DFT results

formula; symmetry; system; theory; remark; result; measured
beta-SnF₂; P2₁2₁2₁, No. 19; -; PBE; -; V/N 20 A^3/atom; volume 18.11 Å³/atom (diffraction)
PbBi₂Te₄; I4̄m2, No. 119; -; PBEsol; -; formation energy from the elements -0.1 eV atom⁻¹; PbBi2Te4 (R-3m): formation enthalpy -168.5 kJ/mol (298 K)
Ba₂Ag₂CSe; P6̄m2, No. 187; at 1.5 GPa; PET-MAD-S 1.6 (machine-learned potential); -; V/N 25 A^3/atom; -
AlCl3; -; sheet, -2% biaxial strain in its plane; HSE06@PBE; -; electron affinity χ 1.7 eV; -
SnSrTi₂O₆; Fm3̄m, No. 225; -; r2SCAN; -; formation energy from the elements -2.9 eV atom⁻¹; -
α-MnTe; P6₃/mmc, No. 194; moments aligned ferromagnetically; PBEsol; -; net spin moment 1.7 μB/atom; -
TaV₂N₃; P6̄m2, No. 187; -; LDA; -; "volumetric mass density 10.00 g/cc; mean nearest-neighbour (NN) spacing 2.076 Å; a 2.780 Å; lattice constant c 8.054 Å; ⟨d⟩ from the V site to its 6 NNs 2.058 Å"; -
CaF₂; Fm3̄m, No. 225; ε_biax = +1% in the (111) plane; r2SCAN; -; static ε_r 7; unstrained CaF2 (fluorite, Fm-3m): static permittivity 6.81
Al₃PAs₂; P3m1, No. 156; in the Ga₃PAs₂ lattice; PET-OMAD-S (machine-learned potential); -; incompressibility 76 GPa; -
HfO₂; Pca2₁, No. 29; ε_biax = +0.75% in the (001) plane; PBEsol; -; V/N 11 A^3/atom; unstrained HfO2 (P21/c): volume 11.53 Å³/atom (diffraction)
Ge₈SSe₄Te₃; Pm, No. 6; under uniaxial strain of +4.5% in the [010] direction, other dimensions fixed; r2SCAN; -; conduction-band effective mass 0.30 m_0; -
Ga₂TeSe; R3m, No. 160; -; LDA; -; computed lowest direct bandgap 0.225 eV; GaTe0.5Se0.5 (alloy, monoclinic, C2/m): band gap 1.8 eV (nanostructure, photoluminescence)
beta-PbF₂; -; ε_biax = -3% in the (111) plane; GW (G0W0@PBE); -; computed lowest direct bandgap 6.544 eV; unstrained PbF2 (CaF2 type, Fm-3m): band gap 5.0 eV (approximate)
Er₂MnGa₁₀; I4/mmm, No. 139; -; PBE; -; "a 4.202 Å; lattice constant c 28.21 Å"; -
Mn₆IrPd; P6̄m2, No. 187; -; PBE; -; density of states N(E) averaged over approximately E_F ± 0.2 eV 0.768 states/eV per atom; -
Ge3SiO8; C2/m; -2.4% uniaxial strain along [001]; GW (G0W0@PBE); -; computed band-gap energy 4.8 eV; -
Sn₇ZnSe₈; Cm, No. 8; -; rev-vdW-DF2; doubtful; m_h* (harmonic average over directions) 0.184 m_0; -
AgO; P42/mmc; -; r2SCAN; -; θ_D^el 150.7 K; -
SnBiSbTe4; -; sheet, +1% uniaxial strain in its plane, at right angles to a shortest lattice vector; PBE; -; "m_h* (harmonic average over directions) 0.760 m_0; E_strained − E_unstrained 0.517 meV/atom; uniaxial stress (tension positive) 0.700 N/m"; -
CoAg; P6₃/mmc, No. 194; -; r2SCAN; -; "density of states N(E) averaged over approximately E_F ± 0.2 eV 0.480 states/eV per atom; average Fermi velocity 5.843 10⁵ m/s; spin polarisation in the vicinity of the Fermi level -44.81 %; maximum local spin moment 2.018 μ_B"; -
V2W5N7; Amm2; +3% shear strain between [010] and [001]; r2SCAN; -; density of states N(E) averaged over approximately E_F ± 0.4 eV 0.492 states/eV per atom; -
Cs4PtPdC4; P-3m1; -; PBEsol; -; "a 5.589 Å; lattice constant c 10.45 Å; volumetric mass density 5.176 g/cc; mean nearest-neighbour (NN) spacing 2.214 Å"; -
MgCdSe₂; R3m, No. 160; in the MgZnSe₂ lattice; r²SCAN0; -; computed band-gap energy 3.8 eV; -
Sb₂S₃; C2/m, No. 12; ε_biax = +3% in the (001) plane, all other strains zero; PBE+D3(BJ); without LO-TO splitting; top zone-centre optical mode 315 cm⁻¹; -
Al2GaNP2; P3m1; -; PBEsol; -; formation energy from the elements -0.4 eV atom⁻¹; -
WMoTe₄; P6̄m2, No. 187; -; HSE06@PBE; -; computed band-gap energy 1.1 eV; -
SnSiGe2; R3m; -; GFN1-xTB (tight binding); -; V/N 26 A^3/atom; -
Sn2CoZnS4; P4/mmm; on the lattice of Pb2CoZnS4; PBEsol; doubtful; maximum local spin moment 1.411 μ_B; -
YSc₂InN₄; Pmm2, No. 25; ε_biax = +1% in the (001) plane; PBEsol; -; conduction-band effective mass 0.26 m_0; -
Zr₄InAlC₂; P6̄m2, No. 187; -; PBE; -; formation energy from the elements -0.7 eV atom⁻¹; -
ScIn3N4; P3m1; +0.8% biaxial strain in the (0001) plane; PBEsol; -; "E_strained − E_unstrained 1.271 meV/atom; avg. in-plane stress (+ = tension) 1.866 GPa"; -
Ta₂O₅; Pbam, No. 55; -; LDA; doubtful: it includes the strain energy of another functional's geometry; formation energy from the elements -3.1 eV atom⁻¹; Ta2O5 (phase not stated): formation enthalpy -2100 kJ/mol (298 K)